compound  space group  case  functional  remark  result  measured
BaTa2O6  #12  -  DFT-r2SCAN  -  heat of formation -3.22 eV atom⁻¹  -
Sc4CSn2  #139  Si substituting for C (SiC), 1 in 5  DFT-r2SCAN  -  unit-cell edge length a 4.520 Å; unit-cell parameter c 15.01 Å; avg. dopant–NN distance (6 neighbors) 2.478 Å; atomic volume change ΔΩ/Ω_0 3.574 %  -
cubic RuSe2  -  (001)-oriented surface, 9.0 Å film  DFT-PBEsol  -  valence band maximum below the vacuum level 4.97 eV  -
SrSnO3  R-3c  (11-20) surface, 11.5 Å film  r2SCAN+D3(BJ)-ATM  -  E_vac − E_CBM 4.53 eV  -
ZrMo3S7Te  #156  neutral Mo monovacancy (VMo) (site 3 of 3), 36-atom cell  GFN1-xTB (tight binding)  doubtful: it relaxed to a cell whose proportions differ from the given one's by over 8%  electronic density of states near the Fermi level (within about 0.4 eV) 0.386 states/eV per atom  -
Ca5Se4Te  I4/m  neutral H interstitial, 30-atom cell  M05-2X  doubtful  calculated largest gap near E_F 3.837 eV  -
MoTe2  #186  ultrathin sheet, 3 layers  MS1  doubtful  E_vac − E_CBM 3.85 eV  MoTe2 (P63/mmc): electron affinity 4.14 eV (film, 5.6 nm, UPS valence edge combined with the Tauc gap)
Ti4Co7Ge6  #229  Bi substituting for Ge (BiGe), 1 in 12  DFT-r2SCAN  -  substitution energy E_sub 2.59 eV  -
RuRhPt6  #123  neutral Ru monovacancy (VRu), 32-atom cell  DFT-PBEsol  -  electronic density of states near the Fermi level (within about 0.4 eV) 1.492 states/eV per atom  -
stannite Cu2ZnGeS4  I-42m  P substituting for Zn, 1 in 4  DFT-PBEsol  -  calculated electronic gap between occupied and empty levels 0.000 eV  -
Ca2RhIn3  R-3m  neutral In-on-Rh antisite, 24-atom cell, from the pure elements  SevenNet-0 (machine-learned potential)  doubtful: the cell, or its vacuum, may be too small for this result  formation energy 0.51 eV  -
U3O8  #162  -  DFT-PBEsol  doubtful  calculated bandgap 0.00 eV  U3O8 (Amm2): band gap 1.89 eV (film, UV-vis spectroscopy)
stannite Cu2CdSnS4  I-42m  -  CAM-B3LYP  doubtful  calculated largest gap near E_F 3.662 eV  optical gap 1.37 eV
Hf4S2Se5Te  Pm  As substituting for Se (site 4 of 5), 1 in 20  DFT-r2SCAN  doubtful: it includes the strain energy of another functional's geometry  substitution energy E_sub 2.34 eV  -
HfTa4C5  #87  (001)-oriented surface, 4.5 Å film  DFT-HSE06  -  WF 3.08 eV  -
Hf4CuZn3  #123  -  DFT-HSE06  doubtful: it includes the strain energy of another functional's geometry  heat of formation -0.14 eV atom⁻¹  -
Mg4IrPdIn2  #187  (11-20)-oriented surface, 4.6 Å film  MACE-MPA-0 (machine-learned potential)  -  surface energy σ 0.73 J/m²  -
UOSe  #129  -  DFT-r2SCAN  -  largest on-site spin moment 1.732 Bohr magnetons  ordered moment 2.21 μB (for U, neutron diffraction)
MgZn2P2  #164  -  WC  doubtful: it includes the strain energy of another functional's geometry  heat of formation -0.40 eV atom⁻¹  -
Mg2Cd3ZnSe6  #8  neutral Mg self-interstitial (Mg_i), 36-atom cell, from the pure elements  DFT-PBEsol  -  formation energy 0.65 eV  -
Li2CdSiS4  #82  (100)-oriented surface, 5.6 Å film  PET-OMAD-S+D3(BJ) (machine-learned potential)  -  surface energy σ 0.72 J/m²  -
Ti3NbRu3Co  #38  neutral Co monovacancy (VCo), 32-atom cell  DFT-r2SCAN  -  avg. 1NN radial relaxation around the defect (+ outward, − inward) -0.017 Å; largest atomic shift in the host crystal 0.065 Å  -
W3MoS5Te3  #1  Sb substituting for S (SbS) (site 4 of 5), 1 in 10  r2SCAN+D3(BJ)  -  unit-cell edge length a 3.325 Å; b 5.719 Å; unit-cell parameter c 13.84 Å; avg. dopant–NN distance (3 neighbors) 2.767 Å; atomic volume change ΔΩ/Ω_0 1.334 %  -
Hf4ZrC2N3  #12  -  PET-OMAD-S (machine-learned potential)  -  shear modulus (VRH average) 161.2 GPa; Hill Young's modulus E_H 395.7 GPa; VRH Poisson's ratio 0.228; speed of sound (longitudinal, polycrystalline) 6.108 km s⁻¹; aggregate shear-wave velocity V_S 3.628 km s⁻¹; Debye temperature from elastic constants 525.1 K  -
Ga3AlN2P2  #160  -  DFT (LDA)  doubtful: it includes the strain energy of another functional's geometry  heat of formation -0.44 eV atom⁻¹  -
Hf3ZrRu4Co16  #215  -  DFT-r2SCAN  -  heat of formation -0.21 eV atom⁻¹  -
Mg3TiRh4  #123  Fe substituting for Rh (FeRh), 1 in 16  DFT-PBEsol  -  electronic density of states near the Fermi level (within about 0.4 eV) 0.474 states/eV per atom; electron spin polarization in an energy window around E_F -23.69 %; net μ_spin per cell 2.469 Bohr magnetons; largest on-site spin moment 2.415 Bohr magnetons  -
La3YSb4  #65  -  DFT (LDA)  -  electronic density of states near the Fermi level (within about 0.4 eV) 0.185 states/eV per atom  -
K2NiF4-type Sr2RuO4  -  (001)-oriented surface, 12.7 Å film  PBEsol+DMFT  -  largest paramagnetic-state d-shell local moment at long times 0.900 Bohr magnetons; max. instantaneous d moment 1.754 Bohr magnetons; quasiparticle mass renormalisation 1.994  -
ordered Mg0.5Cd0.5S  #33  (100)-oriented surface, 10.6 Å film  DFT-HSE06  -  valence band maximum below the vacuum level 6.85 eV  -
Mn2CoSn  F-43m  (110) surface, 8.4 Å film  PBEsol+DMFT  -  largest paramagnetic-state d-shell local moment at long times 3.836 Bohr magnetons; max. instantaneous d moment 3.933 Bohr magnetons  -
ZrGe  #63  (010)-oriented surface, 20.1 Å film  PET-MAD-S 1.6 (machine-learned potential)  -  surface energy σ 1.29 J/m²  -